With DFT (LDA), we obtain for tetragonal AuIn3As2Te2 (P-4m2, No. 115) an average volume per atom of 30 Å3/atom. Calculations on trigonal ZrTaSe2Te2 (P3m1, No. 156) with rVV10 yield an elastic modulus C33 of 47.23 GPa, an elastic modulus C44 of 14.05 GPa and a VRH Poisson's ratio of 0.244. With rSCAN, we obtain for triclinic Mo4Cr (P-1, No. 2) an electronic density of states near the Fermi level (within about 0.4 eV) of 0.658 states/eV per atom. With DFT-r2SCAN, we obtain for tetragonal LaAgO (P4/nmm, No. 129) (remark: without LO-TO splitting) a maximum zone-center phonon frequency (no LO-TO splitting) of 439 cm^-1. With r²SCAN+D3(BJ)-ATM, we obtain for Mg2BeS3 (Cc) a formation energy from the elements of -1.5 eV/atom. With DFT-r2SCAN, we obtain for cubic BaFeO3 (Pm-3m, No. 221) (biaxially strained by -1.5% in the (001) plane) (remark: without LO-TO splitting) a maximum zone-center phonon frequency (no LO-TO splitting) of 475 cm^-1. Calculations on tetragonal LaNi2P2 (I4/mmm, No. 139) (under an applied pressure of 6 GPa) with vdW-DF2 yield a lowest zone-center optical phonon frequency (negative if imaginary) of 65.66 cm^-1. Calculations on tetragonal Ba5In (P4/mmm, No. 123) (biaxially strained by +2.4% in the (100) plane) with DFT-r2SCAN yield a unit cell dimension c of 18.66 Å, a ρ of 3.713 g/cc, an avg. NN distance rNN of 4.003 Å, a shortest Ba–neighbor distance in the first coordination shell of 3.690 Å, a longest Ba bond length in the first coordination shell of 4.866 Å and a strain component in the direction normal to (100) of -0.685 %. Calculations on orthorhombic Ca2Cd2SiGe (Imma, No. 74) with DFT-r2SCAN yield a highest zone-center phonon frequency of the computed cell of 245.3 cm^-1 and a ΔH_mix relative to CaCdGe (P4/nmm) and CaCdSi (P4/nmm) of 0.157 meV per atom. Calculations on Nb4W3Al (Pmmm) with DFT-HSE06 yield an average volume per atom of 17 Å3/atom. With DFT-PBEsol, we obtain for Cu4HfTe4 (I-42m) a bulk modulus B of 62 GPa. In the lab, CsNbO3 (P21/c) shows a volume of 18.67 Å³/atom (diffraction). With TPSSh, we obtain for tetragonal CsNbO3 (cesium niobate) (P4mm, No. 99) an average volume per atom of 18 Å3/atom.